Computed values

ordered Ge0.5SiSn0.5C(11-20) slab (P3m1), 7.0 Å thick layer by DFT-PBEsol -> E_surf 1.06 J/m^2
chalcopyrite LiInTe2 by PBE+D3(BJ) -> elastic modulus C44 17.58 GPa, ν (Hill average) 0.316, isotropic aggregate V_P 3.079 km s⁻¹, v_t (polycrystal) 1.598 km s⁻¹, elastic-constant Debye temperature T_D 167.8 K
Ag1 Se2 Sn1(11-20) slab (R-3m), 6.1 Å thick layer by DFT-PBE -> vacuum work function 4.66 eV
Na2ZnBr4 (Pnma) by DFT-PBEsol -> a 14.43 Å, b-axis lattice constant 8.525 Å, c-axis lattice parameter 6.699 Å; vs expt.: a = 14.463, b = 8.53, c = 6.766 Å (diffraction, on the paper's own axes)
Al2 Ga1 S1 Se2 (Cm) by PET-OMat-S+D3(BJ) (machine-learned potential) -> shear modulus (VRH average) 19.10 GPa, VRH-averaged elastic modulus E 47.68 GPa, largest normal-mode wavenumber at the simulation cell's Brillouin-zone center 463.2 cm-1
face-centered cubic Rh by AM05 -> average DOS within approximately ±0.4 eV of the Fermi level 1.345 states/eV per atom
ordered ZnSn0.5Si0.5O3 (Cm) by DFT-HSE06 -> computed E_gap 3.56 eV
Al3 Ni2, (0001) slab, ≈10-Å-thick layer by DFT-PBEsol -> a 4.003 Å, average nearest-neighbor distance ⟨d_NN⟩ 2.403 Å, thickness between the outermost atoms 8.131 Å